DFT results

[PBEsol+DMFT] MgFePd2 (space group Pmmm) (remark: not the ground state): computed energy band gap = 0.00 eV
[GGA-PBEsol] Pt-Ni compound PtNi3 (space group P63/mmc): atomic volume = 11.7 Å³/atom
[r2SCANh] ZnSiO3 (space group R3c): computed energy band gap = 5.54 eV
[PET-OMat-S (machine-learned potential)] LaCoInGaBi (space group Pmm2), superlattice with 2/2 periodicity: bulk modulus B = 60 GPa
[MACE-MPA-0 (machine-learned potential)] SnGeSeTe (space group R3m): bulk modulus B = 28 GPa
[SevenNet-0 (machine-learned potential)] Co-Pt compound Co2Pt (space group Pnma): atomic volume = 12.7 Å³/atom
[r²SCAN] Pt-Al-In compound PtAlIn (space group P4/nmm), superlattice with 1/1 periodicity: density of states N(E) averaged over approximately E_F ± 0.4 eV = 0.365 states/eV per atom, G_Hill = 35.30 GPa, E_Hill = 96.64 GPa, Poisson's ratio (Hill) = 0.369, aggregate compressional wave velocity V_P = 4.207 km/s, transverse sound velocity v_t of the polycrystalline aggregate = 1.918 km/s
[HSE] IrGe (iridium germanide) (space group Pnma): computed energy band gap = 0.00 eV; vs measured: band gap 0 eV (a metal, no gap)
[mBEEF] MnCoPtAl (space group F-43m): net magnetic moment μ = 1.26 μ_B/atom
[r²SCAN] Fe2KSe2 (space group I4/mmm): density of states N(E) averaged over approximately E_F ± 0.4 eV = 0.592 states/eV per atom, electron spin polarization in an energy window around E_F = -40.58 %, highest spin magnetic moment among all atomic sites = 3.068 Bohr magnetons
[MS-B86bl] Ta-Nb-Mn-Ni compound TaNbMn2Ni4 (space group P4/mmm), superlattice with 1/1 periodicity: density of states N(E) averaged over approximately E_F ± 0.4 eV = 0.653 states/eV per atom, electron spin polarization in an energy window around E_F = -39.53 %, highest spin magnetic moment among all atomic sites = 2.654 Bohr magnetons
[OFR2] Ta-Ir compound TaIr5 (space group C2/m) (remark: doubtful: it includes the strain energy of another functional's geometry): heat of formation = -0.36 eV atom⁻¹
[PBEsol+SOC] MnRuAs2P2 (space group P2/m), 1 + 1 superlattice: density of states N(E) averaged over approximately E_F ± 0.4 eV = 0.360 states/eV per atom, highest spin magnetic moment among all atomic sites = 1.095 Bohr magnetons, maximum on-site orbital magnetic moment (absolute value) = 0.026 Bohr magnetons
[r²SCAN] W-Co-Ir compound W2CoIr (space group Pmma), superlattice with 1/1 periodicity: heat of formation = -0.01 eV atom⁻¹
[GGA-PBEsol] CdHgRu4P2 (cadmium mercury ruthenium phosphide) (space group C2/m), superlattice with 2/2 periodicity: density of states N(E) averaged over approximately E_F ± 0.4 eV = 0.676 states/eV per atom
[N12-SX] Pd2B (palladium boride) (space group Pnnm): density of states N(E) averaged over approximately E_F ± 0.4 eV = 0.203 states/eV per atom
[r²SCAN] NbPt3 (space group I4/mmm): heat of formation = -0.71 eV atom⁻¹
[MACE-MPA-0 (machine-learned potential)] BaSrGa6Al2 (space group P4mm), 1 + 1 superlattice: heat of formation = -0.39 eV atom⁻¹
[PET-OMAD-S (machine-learned potential)] strontium oxide (SrO) (space group P63/mmc): elastic stiffness coefficient c44 = 35.96 GPa, Poisson's ratio (Hill) = 0.264, aggregate compressional wave velocity V_P = 5.403 km/s, transverse sound velocity v_t of the polycrystalline aggregate = 3.059 km/s, Debye temperature from elastic constants = 397.5 K; vs measured: SrO (Fm-3m): Poisson's ratio 0.21; SrO (phase not stated): transverse speed of sound 3.548 km/s (160 K, Hill average of single-crystal elastic constants); SrO (rock salt, Fm-3m): longitudinal speed of sound 5.771 km/s (single crystal, 298 K, Hill average from single-crystal constants, ultrasonic pulse), Debye temperature 446 K (calorimetric, from very high temperature heat capacity)
[r²SCAN] Pd4TeS (space group P-6m2), superlattice with 1/1 periodicity: bulk modulus B = 129 GPa
[PET-OMAD-S (machine-learned potential)] CdHgMg4S2Te3Se (space group Cm), superlattice with 2/2 periodicity: heat of formation = -0.81 eV atom⁻¹
[r²SCAN] Cd-Zr compound CdZr3 (space group I4/mmm): density of states N(E) averaged over approximately E_F ± 0.4 eV = 0.923 states/eV per atom
[rev-vdW-DF2] LaCuZn2Ge (space group Imm2): density of states N(E) averaged over approximately E_F ± 0.4 eV = 0.389 states/eV per atom
[MS-PBEl] TiNbMoRu4Ag (space group P4mm), 2 + 2 superlattice: density of states N(E) averaged over approximately E_F ± 0.4 eV = 0.474 states/eV per atom